First-principles data

NaCsSb (I4/mmm, no. 139), point defect As(Sb), 1 in 10 | B3LYP (remark: doubtful) | calculated maximum gap around the Fermi energy: 0.864 eV | calculated occupied-unoccupied gap: 0.864 eV
YScCS (P63mc), Si substituting for C, 1 in 8 | HSE06 | calculated maximum gap around the Fermi energy: 0.235 eV | calculated occupied-unoccupied gap: 0.235 eV
ordered Si₃.₅Ge₁.₅C₂ (R3, no. 146), point defect N(C) (site 2 of 2), 6.25% N | PBEsol | calculated maximum gap around the Fermi energy: 0.457 eV | calculated occupied-unoccupied gap: 0.000 eV
TlLi₂I₃ (P4̄m2, no. 115) | HSE06 | calculated maximum gap around the Fermi energy: 3.816 eV | calculated occupied-unoccupied gap: 3.816 eV
hexagonal GaTe (P63/mmc), Sn substituting for Te, 1 in 16 | r2SCAN+D3(BJ) | calculated maximum gap around the Fermi energy: 0.331 eV | calculated occupied-unoccupied gap: 0.331 eV; vs expt.: GaTe (P63/mmc): smallest direct gap = 1.45 eV (film, optical transmission)
BaBS₃ (P1, no. 1), point defect V(B)[0] (site 2 of 2), 30-atom cell | HSE06 | calculated maximum gap around the Fermi energy: 1.344 eV | calculated occupied-unoccupied gap: 1.344 eV | net μ_spin per cell: 1 μ_B | largest atomic spin magnetic moment: 0.725 μ_B
ordered AlP₀.₅As₀.₅ (P4̄m2, no. 115), point defect Te(As), 1 in 8 | r2SCAN+D4 | calculated maximum gap around the Fermi energy: 1.596 eV | calculated occupied-unoccupied gap: 0.000 eV
Mg3ZnO4 (Cm), Au substituting for Mg (site 1 of 3), 1 in 12 | r2SCAN | calculated maximum gap around the Fermi energy: 1.339 eV | calculated occupied-unoccupied gap: 0.172 eV
Cd₄Mg₂SeTe₅ (Pmm2, no. 25), point defect Cu(Mg) (site 2 of 2), 1 in 4 | HSE06 | calculated maximum gap around the Fermi energy: 1.555 eV | calculated occupied-unoccupied gap: 0.000 eV
AuNaS₂O₈ (P2₁/c, no. 14), point defect S(Au)[0], 48-atom cell | PBEsol0 (remark: doubtful) | calculated maximum gap around the Fermi energy: 3.248 eV
GaAgFr₂F₆ (Fm3̄m, no. 225), point defect V(F)[0], 30-atom cell | r2SCAN | calculated maximum gap around the Fermi energy: 2.281 eV | calculated occupied-unoccupied gap: 0.000 eV
AsOF (Cc, no. 9), point defect Ge(As), 1 in 12 | r2SCAN | calculated maximum gap around the Fermi energy: 2.482 eV | calculated occupied-unoccupied gap: 1.698 eV